Calculated properties

| Formula | Symmetry | Method | Result | lab value |
|---|---|---|---|---|
| parawollastonite-type cadmium metasilicate | - | DFT (LDA) | lattice parameter a 6.887 Å; unit cell dimension b 7.209 Å; cell parameter along the c axis 14.854 Å; beta 94.79 deg | a = 6.946, b = 7.256, c = 15.07 Å (on the paper's own axes) |
| CoGa3 | P42/mnm | HSEsol | lattice parameter a 6.130 Å; cell parameter along the c axis 6.294 Å | a = 6.26, c = 6.48 Å (CoGa3 type, tP16) |
| iridarsenite (iridium diarsenide) | P21/c | DFT (PBEsol) | lattice parameter a 6.059 Å; unit cell dimension b 6.076 Å; cell parameter along the c axis 6.170 Å; beta 113.16 deg | a = 6.055, b = 6.072, c = 6.159 Å (powder, on the paper's own axes) |
| zinc-blende beryllium selenide | - | DFT (PBEsol) | lattice parameter a 5.138 Å | a = 5.139 Å (sphalerite, 298 K) |
| BaEr2CuO5 | Pnma | r2SCAN+D4 | lattice parameter a 12.032 Å; unit cell dimension b 5.604 Å; cell parameter along the c axis 7.055 Å | a = 12.142, b = 5.646, c = 7.107 Å (diffraction, on the paper's own axes) |
| α-CsCl | Pm-3m | revTPSS | lattice parameter a 4.149 Å | a = 4.11 Å (CsCl type, 298 K) |
| Ba3ZnSb2O9 | P63/mmc | B3LYP | lattice parameter a 5.933 Å; cell parameter along the c axis 14.670 Å | a = 5.854, c = 14.45 Å (diffraction) |
| C54 titanium disilicide | Fddd | r2SCAN+D4 | lattice parameter a 4.760 Å; unit cell dimension b 8.195 Å; cell parameter along the c axis 8.501 Å | a = 4.8, b = 8.27, c = 8.55 Å (quoted from Rosenkranz and Frommeyer, on the paper's own axes) |